DFT results

1. titanium oxide (Ti5O2), (001) surface slab, ca. 8 Å thick, outermost titanium exchanged for vanadium: HISS E_vac − EF 3.08 eV
2. Al2B3N5 (space group Imm2), B-site Ga (site 2 of 2), 1-in-15 replacement: r²SCAN ΔE_sub 1.43 eV
3. Ga4Se3S (space group Pmn21), neutral Ga vacancy (site 1 of 4), 32-atom cell: r2SCAN+D3(BJ) avg. 1NN radial relaxation around the defect (+ outward, − inward) -0.247 Å, maximum host-atom displacement Δr_max 1.312 Å
4. intermetallic Ti4TaRu (space group C2/m): r²SCAN cell parameter a 9.527 Å, cell length b 4.503 Å, length of lattice vector c 5.531 Å, ρ 8.048 g cm⁻³, average nearest-neighbor distance 2.627 Å, ∠(a, c) of the conventional cell 124.6 °
5. Ca2CoIn8 (space group P4/mmm), neutral In interstitial, 33-atom cell: HSE D(E) averaged from about 0.4 eV below to about 0.4 eV above EF 0.376 states/eV per atom
6. calcium iron nitride (Ca3FeN3) (space group Cmcm), (001) surface, 12.4 Å thin film: r²SCAN surface energy 0.95 J/m^2
7. hafnium zirconium nitride (HfZr3N2) (space group Amm2), (010) surface, 11.4 Å thin film: MACE-MPA-0 (machine-learned potential) surface energy 1.93 J/m^2
8. Mg2ScSbO6 (space group R3): HSE theoretical largest spacing between adjacent energy levels near the Fermi level 5.663 eV, theoretical HOMO-LUMO gap 5.663 eV
9. hafnium zirconium gallium silicide (Hf2Zr2GaSi) (space group C2): GGA-PBEsol volume 19.0 Å³/atom
10. intermetallic HfZrSn (space group P31m), Hf-site Na, 1-in-9 replacement: SOGGA ΔE_sub 1.73 eV
11. SrYAgSTe2 (space group Cmcm): r²SCAN cell parameter a 4.361 Å, cell length b 14.53 Å, length of lattice vector c 10.63 Å
12. intermetallic Sc4PtNi3 (space group R-3m), (11-20) surface, 8.9 Å thin film: r²SCAN E_vac − EF 3.56 eV
13. intermetallic Y2Cu4GaAl3 (space group P-4m2), Ga-site Si, 1-in-4 replacement: r2SCAN+rVV10 ΔE_sub -0.17 eV
14. intermetallic Ti6RhCu (space group I4/mmm): HISS theoretical energy gap 0.00 eV
15. calcium nickel zinc phosphide (Ca2Ni4ZnP3) (space group P-4m2), neutral P-site vacancy (5-fold site), simulation box of 30 atoms: HSE D(E) averaged from about 0.4 eV below to about 0.4 eV above EF 0.321 states/eV per atom
16. hexagonal WO3 (space group P6/mmm), Mn substituting for W, 1 in 6: WC (remark: doubtful: the moment doesn't fit the electron count, so bands are partly filled on this k-mesh) theoretical largest spacing between adjacent energy levels near the Fermi level 0.272 eV, theoretical HOMO-LUMO gap 0.000 eV [experimental value: WO3 (hexagonal, P6/mmm): band gap = 2.74 eV (nanostructure, UV-vis diffuse reflectance)]
17. Hf2TaS3Te3 (space group Cm): DFT-LDA (remark: doubtful: it includes the strain energy of another functional's geometry) formation energy -1.06 eV/atom
18. Cr4CP3 (space group C2): PBEsol+DMFT theoretical energy gap 0.00 eV
19. ZnCr2Te4 (space group Fd-3m), neutral Cr vacancy, 28-atom cell, from the pure elements: PET-OMat-S (machine-learned potential) ΔEf 1.67 eV
20. In3Se2S2 (space group Imma): rSCAN theoretical energy gap 0.00 eV
21. niobium titanium carbide (Nb2TiC3) (space group C2/m), (010) surface, 14.0 Å thin film: GGA-PBEsol E_vac − EF 3.87 eV
22. magnesium manganese oxide (MgMn4O8) (space group C2), O-site S (site 4 of 4), 1-in-16 replacement: r²SCAN (remark: doubtful: it includes the strain energy of another functional's geometry) ΔE_sub 3.32 eV
23. BaRa2Al3Si3H3 (space group R3): SCAN0 theoretical energy gap 2.00 eV
24. Ru2Ge3 (space group P-4c2): N12 theoretical largest spacing between adjacent energy levels near the Fermi level 0.286 eV, theoretical HOMO-LUMO gap 0.286 eV [experimental value: band gap = 0.34 eV (tetragonal high-temperature phase, high-temperature phase, gap derived from resistivity, resistivity vs temperature)]
25. intermetallic Ca2Ir4ZnGa3 (space group P-4m2), neutral antisite Ga on the Ir sublattice (site 3 of 3), 30-atom supercell, referenced to the pure elements: DFT-LDA (remark: doubtful: it includes the strain energy of another functional's geometry) ΔEf 0.23 eV
26. Nb2S (space group C2/m), (100) surface, 13.6 Å film: r2SCAN+SOC (remark: doubtful: it includes the strain energy of another functional's geometry) surface energy 1.08 J/m^2
27. strontium calcium gold nitride (SrCaAuN) (space group P2_1/m), Ca-site Pb, 1-in-8 replacement: DFT-LDA (remark: doubtful: the moment doesn't fit the electron count, so bands are partly filled on this k-mesh) net magnetic moment of the simulation cell (spin only) 0.827 Bohr magnetons, largest local magnetic moment (spin contribution) 0.164 Bohr magnetons
28. intermetallic Sc2RhGa3 (space group P6_3/mmc), (10-10) surface, 9.1 Å thin film: GGA-PBEsol surface energy 1.37 J/m^2
29. BaSr2O3 (space group Immm), (100) surface, 3.7 Å film: r2SCAN+D4 surface energy 0.88 J/m^2
30. KGeF3, (100) surface slab, thickness ≈ 14 Å, indices referred to the ordered cell, Rb substituted for the outermost K: GGA-PBEsol conduction band minimum below the vacuum level 1.46 eV
31. CsNa2CuO2 (space group I4/mmm): HSE theoretical largest spacing between adjacent energy levels near the Fermi level 3.536 eV, theoretical HOMO-LUMO gap 3.536 eV
32. Cr2Se2ClI (space group Pmm2), S substituting for I, 1 in 4: rVV10 ΔE_sub 0.59 eV